## 8H-silicon carbide
r²SCAN results
electron effective mass: 0.38 mₑ
measured: SiC (α, wurtzite, P63mc): electron mass = 0.6 m_e

## GaAl2P3 (P3m1), on the lattice of GaAl2As3
GLLB-SC results
theoretical energy band gap: 2.29 eV

## orthorhombic Ge5Si (No. 44), -3% uniaxial strain along [100]
PBEsol results
lowest Γ-point phonon frequency excluding acoustic modes (imaginary reported as negative): 72.92 cm⁻¹

## BaAl2HfO6 (R32)
PBEsol results
volume per atom: 10.8 A^3/atom

## hexagonal tin dioxide (SnO2) (No. 180)
rVV10 results
theoretical energy band gap: 1.86 eV
measured: SnO2 (P42/mnm): band gap = 3.7 eV (n-type)

## trigonal HfZrSnO6 (No. 156), at 10 GPa
WC results
theoretical E_g (direct): 3.079 eV

## hexagonal NbMoN2 (No. 187), on the lattice of WMoN2
optB88-vdW results
theoretical energy band gap: 0.00 eV

## rhombohedral Mg2BeZnTe4 (No. 160)
LDA results
volume per atom: 28.6 A^3/atom

## rhombohedral BTO, +1% biaxial strain in the (0001) plane
GLLB-SC results
hole effective mass (harmonic mean over directions): 2.148 mₑ

## InGa3As4 (Pm)
SevenNet-0 (machine-learned potential) results
volume per atom: 25.2 A^3/atom

## tetragonal LuAgS2 (No. 141), +0.8% biaxial strain in the (100) plane
PBEsol results
lattice parameter c: 11.60 Å
ρ: 7.076 g cm⁻³
mean nearest-neighbour distance: 2.644 Å
smallest first-neighbour distance of lutetium: 2.643 Å
largest Lu–ligand distance in the first coordination shell: 2.678 Å
out-of-plane strain normal to (100): -0.589 %

## 4H-zinc sulphide
PBE results
formation energy from the elements: -0.81 eV/atom
measured: ZnS (sphalerite, F-43m): formation enthalpy = -205.98 kJ/mol (298.15 K)

## rhombohedral scandium aluminate (ScAlO3) (No. 148), R3 order with 36% unlike pairs
SevenNet-0 (machine-learned potential) results
bulk elastic modulus: 202 GPa
measured: ScAlO3 (orthorhombic perovskite, Pnma): bulk modulus = 232 GPa (298 K)

## orthorhombic ordered Ba0.5Sr0.5TiO3 (No. 38), -1.2% biaxial strain in the (001) plane
PBEsol results
largest O–ligand distance in the first coordination shell: 2.066 Å
out-of-plane strain normal to (001): 0.741 %

## orthorhombic Cd3PbSe4 (No. 38)
AM05 results
remark: doubtful: the gap is so narrow that the bands may be inverted
hole effective mass (harmonic mean over directions): 0.721 mₑ

## Fe3Co2Ni (Cmmm)
PBEsol results
remark: doubtful: it includes the strain energy of another functional's geometry
formation energy from the elements: 0.04 eV/atom

## Ga3AlO6 (R3)
PBE0@PBE results
theoretical energy band gap: 5.39 eV
measured: Al0.5Ga1.5O3 (alloy, monoclinic beta, C2/m): band gap = 5.15 eV (film, XPS energy loss onset)

## trigonal ordered CuGa0.5Al0.5O2 (No. 164)
PBE results
electron effective mass: 0.53 mₑ

## monoclinic In2S2Se (No. 9), -4.5% biaxial strain in the (001) plane, other dimensions held
PBEsol results
mean nearest-neighbour distance: 2.485 Å
smallest first-neighbour distance of sulfur: 2.460 Å
largest S–ligand distance in the first coordination shell: 2.700 Å

## B8N7P (Pm), +0.8% uniaxial strain along [010]
PBEsol results
largest P–ligand distance in the first coordination shell: 1.844 Å
avg. transverse strain ε_T: -0.098 %

## tetragonal CsMn2P2 (No. 139), -1.5% biaxial strain in the (110) plane
PBE results
out-of-plane strain normal to (110): 0.473 %

## trigonal Ga5AlN6 (No. 156), -1.2% biaxial strain in the (0001) plane
GFN1-xTB (tight binding) results
volume per atom: 12.6 A^3/atom

## rhombohedral ordered Mg0.2Zn0.8Se (No. 160)
SevenNet-l3i5 (machine-learned potential) results
bulk elastic modulus: 54 GPa

## glaserite-type K1.5Na0.5CrO4
r²SCAN results
electron effective mass: 5.25 mₑ

## Si6C (R3m), -2.25% uniaxial strain along [11-20], other dimensions held
PBEsol results
theoretical energy band gap: 0.00 eV

## beta-mercury
PBEsol results
DOS near E_F (about ±0.2 eV): 0.244 states/eV per atom
avg. Fermi velocity v_F: 11.66 10⁵ m/s
elastic modulus C11: 37.48 GPa
elastic modulus C12: 36.47 GPa
elastic modulus C13: 32.87 GPa
elastic modulus C33: 32.06 GPa

## TiAl2 (Cmmm), -1% uniaxial strain along [010]
PBE results
largest Al–ligand distance in the first coordination shell: 2.890 Å
avg. transverse strain ε_T: 0.237 %

## tetragonal CoNiCu (No. 107), -1% biaxial strain in the (100) plane
PET-OMat-S (machine-learned potential) results
E(ε) − E(0): 2.295 meV atom⁻¹
mean in-plane stress σ_∥ (positive = tensile): -3.333 GPa

## rhombohedral ordered Ga0.8Al0.2N (No. 166)
PBEsol results
remark: doubtful
hole effective mass (harmonic mean over directions): 0.695 mₑ

## La2In (P63/mmc)
rSCAN results
DOS near E_F (about ±0.2 eV): 1.382 states/eV per atom

## orthorhombic ordered Ba0.5Ca0.5ZrO3 (No. 38)
MACE-MPA-0 (machine-learned potential) results
remark: without LO-TO splitting
highest phonon wavenumber at q = 0 (without LO–TO splitting): 757 cm⁻¹

## hexagonal Lu3CuS3Te2 (No. 189)
PBE results
lowest Γ-point phonon frequency excluding acoustic modes (imaginary reported as negative): 20.34 cm⁻¹